DFT results

With CHGNet 0.3.0+D3(BJ) (machine-learned potential), we obtain for monoclinic SiO2 in C2 (+2% biaxial strain in the (001) plane) an energy relative to the unstrained cell of 4.204 meV/atom and a mean in-plane stress, positive in tension of 2.015 GPa. Calculations on tetragonal Hf3NbO8 in I-42m with MACE-MPA-0 (machine-learned potential) yield a formation energy of -3.41 eV/atom. Calculations on monoclinic GaScAlInN4 in Cm with GLLB-SC yield an electron effective mass of 0.22 m_e. With DFT-PBEsol, we obtain for Ru7Co in P4/mmm a volume of 13.0 Å³/atom. Calculations on a 2D sheet of NbWTiS6 with DFT-PBE yield a mean distance to the nearest neighbour of 2.439 Å, a height between the outermost atoms of 3.164 Å, a lattice constant a of 3.277 Å, a lattice constant b of 17.20 Å and a mean distance from the Ti site to its 6 nearest neighbours of 2.449 Å. With GW (G₀W₀@PBEsol), we obtain for trigonal WMoS2Se2 in P3m1 a calculated band gap of 1.14 eV. Experiment gives WMoS2Se2 (alloy, P63/mmc) an optical gap of 1.74 eV (nanostructure, UV-Vis absorbance). Calculations on monoclinic AuAl2Bi2 in C2/c (+1% uniaxial strain along [001], other dimensions held) with DFT-PBEsol yield a mean distance to the nearest neighbour of 2.698 Å, a shortest distance from Al to its first shell of neighbours of 2.561 Å and a longest distance from Al to its first shell of neighbours of 2.605 Å. Calculations on orthorhombic SrFeBO4 in Ccc2 with PBE+U yield a lattice constant a of 8.856 Å, a lattice constant b of 16.18 Å and a lattice constant c of 6.089 Å. With DFT (LDA), we obtain for hexagonal In2GaAlS6 in P-6m2 a volume of 20.2 Å³/atom. Calculations on AlSbFe2O6 in R3 with r²SCAN0 yield a magnetic moment of 0.00 μB/atom. Calculations on trigonal Co2Cu in P-3m1 with PW91 yield a magnetic moment of 1.03 μB/atom. With DFT-PBEsol, we obtain for orthorhombic B4N3As in Pmm2 (+1% biaxial strain in the (100) plane, other dimensions held) a calculated band gap of 0.00 eV.